* Pb₃Ta₂Nb₂O₁₃ [Cm, monoclinic]: r²SCAN E_f -2.6 eV atom⁻¹
* LiAsF6 [R-3]: r2SCAN+rVV10 volume 11 A^3/atom
* YPd3H [Pm-3m]: r2SCAN+rVV10 mass per unit volume 9.71 g/cc, cohesive energy per atom 4.71 eV atom⁻¹, N(E_F) 0.24 per eV per atom
* cristobalite-type BAsO₄ [I4̄, tetragonal]: r²SCAN volume 11 A^3/atom [experiment: volume 11.26 Å³/atom (diffraction)]
* Hf2Mo3Re [R-3m]: GGA-PBE E_f -0.2 eV atom⁻¹
* 1.06 µm of In4AsP3, doped to 3e16 cm⁻³: VASP (mBJ) reverse bias at breakdown 41.7 V, base-10 logarithm of the tunnel current density at breakdown -8.36 A/cm², e⁻ drift velocity at breakdown 0.498 10⁷ cm/s, field strength for a hole impact ionisation rate of 10⁴ per cm 0.404 MV/cm
* PaSiTe [Pmma]: r²SCAN magnetic moment 0.2 μB per atom
* Pd₅Pb₄(0001) surface [P3̄m1, trigonal]: r2SCAN+rVV10 work function φ 3.8 eV
* Ho₅Ir₃(112̄2) surface [P6₃/mcm, hexagonal]: r²SCAN work function φ 3.2 eV
* Ni₂BiSb [P6̄m2, hexagonal]: r²SCAN volume 18 A^3/atom
* hole-doped F/Si₃/CH3 (1.65e13 cm⁻², strain −3%): Quantum ESPRESSO (PBE, charged gate) Stark shift of the band gap 18 meV
* PbHfF₈ [I4̄m2, tetragonal]: r2SCAN+rVV10 mass per unit volume 7.28 g/cc, E_compound − E_competing phases 23 meV/atom, cohesive energy per atom 4.78 eV atom⁻¹
* Pd₃TlH(100) surface [Pm3̄m, cubic]: r2SCAN+rVV10 surface formation energy 1.6 J/m2
* rhombohedral Al₄C₃ [R3̄m, rhombohedral]: r²SCAN volume 11 A^3/atom [experiment: volume 11.42 Å³/atom (diffraction)]
* Sr₇Cu₄S₄ [P3̄m1, trigonal]: GGA-PBE magnetic moment 0.0 μB per atom
* UOF₄(112̄0) surface [R3m, rhombohedral]: r2SCAN+rVV10 ionisation potential from a semi-local functional 9.97 eV, semilocal electron affinity χ = E_vac − E_C 7.12 eV
* TiTa₅S(001) surface [P4/nmm, tetragonal]: r2SCAN+rVV10 surface formation energy 0.3 J/m2
* crystal of BAs with beryllium doping of 10^16.5 per cm³, thermally annealed at 900 °C following 900 °C growth at anion share 1 under hydrogen at 10^−2 bar: VASP (PBEsol) (remark: an upper limit) log₁₀ of the charge carried by compensating defects in e per cm³ 12
* Sr2CoSbO6 [P-1]: r2SCAN+U site magnetic moment (max.) 2.98 μ_B, saturation magnetisation μ_0M_s 0.00 T, energy by which FM order is favored over the best competing order -51 meV per magnetic atom
* silver homoepitaxy on the (100) surface with +2% lattice strain, a growth temperature of 270 K and a growth rate of 0.5 ML/s: PBE hop and exchange barriers with kinetic Monte Carlo share of atoms swapped into the seed layer 0.0 %
* BaTc₄Si₂ [Cmmm, orthorhombic]: GGA-PBE magnetic moment 0.0 μB per atom
* YCuOSe [P4/nmm, tetragonal]: r2SCAN+rVV10 volume 16 A^3/atom
* VMoOsRh [P2/m, monoclinic]: r²SCAN E_f -0.2 eV atom⁻¹
* RhZnSb [Pnma]: r²SCAN calculated bandgap 0.0 eV
* ThUAl₄ [F4̄3m, cubic]: GGA-PBE volume 21 A^3/atom
* hcp Re(0001) surface: GGA-PBE work function φ 4.9 eV [experiment: work function 5.59 eV (single crystal, (0001) face)]
* ScAlCO [R3̄m, rhombohedral]: HSE E_f -1.8 eV atom⁻¹
* W2Si3 [I4/mmm]: r²SCAN E_f -0.1 eV atom⁻¹
* LuFe₄Ge₂ [Pnnm, orthorhombic]: r²SCAN mass per unit volume 8.82 g/cc, E_compound − E_competing phases 28 meV/atom, cohesive energy per atom 4.67 eV atom⁻¹, N(E_F) 0.45 per eV per atom
* Ca₅Pd₂Bi [I4/mcm, tetragonal]: r²SCAN E_f -0.7 eV atom⁻¹
* La4AsO4I [C2/m]: a learned potential, on a structure that the potential relaxed and DFT didn't V_MLIP (MLIP-relaxed geometry, not DFT-relaxed) 21.30 A^3/atom, ΔE_f with both energy and relaxation from an ML potential instead of DFT -3.147 eV atom⁻¹, MLIP energy above competing phases (MLIP-relaxed structure, no DFT relaxation) 12 meV/atom
* Ca₂IrGaC₆ [P6̄m2, hexagonal]: r²SCAN volume 14 A^3/atom